First-principles data

We ran r2SCAN+rVV10 on the (1-10) surface plane of PdSeI2 in #2 and found that its surface energy is 0.18 J/m2.
We ran r2SCAN+U on CuMnTeO6 in #7 and found that its energy of formation is -1.28 eV/atom.
When AgSnF6 in #2 is calculated with r²SCAN, the volume is 14.5 Å³/atom. Experimentally, it has a volume of 14.73 Å³/atom (diffraction).
When Cd5TeSe4 in I-4 (light: lamp, lifetime: 1, gap: HSE06, bands: semilocal) is calculated with HSE06, with r2SCAN's spin-orbit correction, the theoretical band gap in the cell is 1.29 eV. Experimentally, CdSe0.8Te0.2 (alloy, P63mc) has a band gap of 1.56 eV (film, optical absorption).
We ran HSE on MgAl2GeN4 in #121 and found that its net moment is 0.00 μB/atom.
When Ca4YSe5 in #139 is calculated with r²SCAN, the volume is 25.4 Å³/atom.
We ran r²SCAN on Cu2ZnSiSeS3 in Cm and found that its energy of formation is -0.62 eV/atom.
We ran r²SCAN on the (110) surface plane of Hf6TcFe5 in #71 (without spin polarization) and found that its work function is 3.69 eV.